First-principles data

* bismuth iron oxide (space group R3c, rhombohedral), -1% (10-10) biaxial strain: LDA (remark: doubtful) net magnetization 0.5 μ_B/atom [measured: BiFeO3 (perovskite): saturation moment per atom = 0.01 μB (in a saturating field, 5 K, weak ferromagnetism of canted antiferromagnet, epitaxial film, SQUID magnetometry)]
* MgSiN2 (space group P3m1): PET-OMat-S+D3(BJ) (machine-learned potential) bulk modulus B 157 GPa [measured: MgSiN2 (Pna21): bulk modulus = 184 GPa (powder)]
* Se5TaV (space group C2/m, monoclinic): PBE density of states within about 0.4 eV of the Fermi energy 0.516 states/eV per atom
* BrPSn (space group P3m1, trigonal): PBE+D3(BJ) CBM effective mass 0.34 mₑ
* CaFeLa2O6 (space group R-3, rhombohedral), uniaxial strain ε = +1% along [0001]: PBE largest on-site spin moment 1.856 μ_B
* Br6MgPb2 (space group P-3m1, trigonal): PW91 (remark: doubtful: it includes the strain energy of another functional's geometry) ΔE_f -1.1 eV per atom
* sodium nickel dioxide (space group P2_1/c, monoclinic), +2% (001) biaxial strain: PET-OMat-S (machine-learned potential) elastic strain energy 5.030 meV/atom, average in-plane normal stress (+ tensile, − compressive) 3.818 GPa
* NiPt (space group R-3m, rhombohedral): MEAM (force field) volume per atom 13 Å³ per atom
* β-cristobalite silicon(IV) oxide (space group I-42d, tetragonal), at 7.5 GPa: PBE unit-cell edge length a 4.485 Å, c-axis lattice parameter 7.360 Å, crystal density 2.696 g/cm³, average nearest-neighbor distance 1.623 Å, smallest first-neighbour distance of silicon 1.623 Å, distance from silicon to the furthest atom in its first coordination sphere 1.623 Å [measured: SiO2 (amorphous, quartz glass) at ambient pressure: density = 2210 kg/m³ (293 K); SiO2 (β-cristobalite, I-42d) at ambient pressure: a = 5.07, c = 7.17 Å]
* W3MoGe3Si5 (space group Cm), +1.6% uniaxial strain along [001], other dimensions held: PBE average nearest-neighbor distance 2.634 Å, smallest first-neighbour distance of tungsten 2.629 Å, distance from tungsten to the furthest atom in its first coordination sphere 2.782 Å
* Ba2O8YZn4 (space group Cmmm, orthorhombic): PBE (remark: doubtful: the average over energy may be far from the value at the Fermi level itself, and can even change the other way) density of states within about 0.4 eV of the Fermi energy 0.211 states/eV per atom
* Zr3Ni2Si3 (space group Cmcm): PBE volume per atom 16 Å³ per atom
* LiNPb (space group P4_2/mmc, tetragonal), at 1.5 GPa: PET-MAD-S 1.6 (machine-learned potential) volume per atom 17 Å³ per atom
* Mn2NiPt (space group Pmmm, orthorhombic), +1% (001) biaxial strain: PBEsol (remark: doubtful) density of states within about 0.2 eV of the Fermi energy 1.322 states/eV per atom, average Fermi velocity 2.156 10⁵ m/s
* F2HLi (space group R-3m, rhombohedral), +2% (0001) biaxial strain: PBE+D3(BJ) volume per atom 9 Å³ per atom
* GaAl4PAs4 (space group R3m), +2% biaxial strain in the (0001) plane: HSEsol calculated smallest valence-to-conduction band gap at the same k-point 1.706 eV